DFT results

Within r2SCAN, Cs₂GeF₆ (caesium hexafluorogermanate) in Fm3̄m is found to have a volume per atom of 20 Å³/atom. In experiments on Cs2GeF6 (Fm-3m), the volume is 20.18 Å³/atom (diffraction). Lu₂AgAuTe₄ in P2₁ was studied in r2SCAN+rVV10, where its volume per atom equals 29 Å³/atom. RbTlS in P6₃/mmc was studied in HSEsol, where its volume per atom equals 29 Å³/atom. PbI₂ (plumbous iodide) in C2/m was studied in PBE, where its volume per atom equals 49 Å³/atom. As measured, PbI2 (R-3m) has a volume of 41.84 Å³/atom (diffraction). FeBO₃ (iron(III) borate) in P3̄1c was studied in r2SCAN, where its volume per atom equals 9 Å³/atom. As measured, FeBO3 (R-3c) has a volume of 8.95 Å³/atom (diffraction). Within r2SCAN, MgPt₂WO₈ in C2/m (NSP calculation) is found to have a volume per atom of 11 Å³/atom. Ru4Pt5Pb in Cmmm was studied in PBE, where its volume per atom equals 16 Å³/atom. Re3OsIrAl5 in P4mm was studied in r2SCAN, where its volume per atom equals 14 Å³/atom. Within r2SCAN+U, CoMnFe₂O₆ in R3 is found to have a volume per atom of 10 Å³/atom. Within r2SCAN, PaRu2In in Fm-3m is found to have a volume per atom of 18 Å³/atom. Within r2SCAN, VCrBeB₂ in P4₂/mnm is found to have a volume per atom of 9 Å³/atom. LaMg₂ScO₅ in Cmcm was studied in r2SCAN, where its volume per atom equals 12 Å³/atom.